Simulation summary

Tb3Pt2Cd3 (P-62m) was studied in DFT-r2SCAN, where its mass per unit volume equals 10.85 g/cc, its formation energy with respect to competing phases equals -11 meV atom⁻¹ and its DOS at EF equals 0.59 per eV per atom. Experimentally, V2O5 (orthorhombic layered (Pmmn)) has an optical gap of 2.3 eV (single crystal, 300 K, transmission EELS). vanadia (C2/m) was studied in DFT-HSE06, where its computed E_gap equals 3.14 eV. Mg5SeS4 (R-3m) was studied in DFT-r2SCAN, where its bulk modulus K equals 77 GPa. Experimentally, MgS4Y2 (monoclinic) has a band gap of 2.38 eV. spinel MgS₄Y₂ was studied in DFT-HSE06, where its computed E_gap equals 2.76 eV.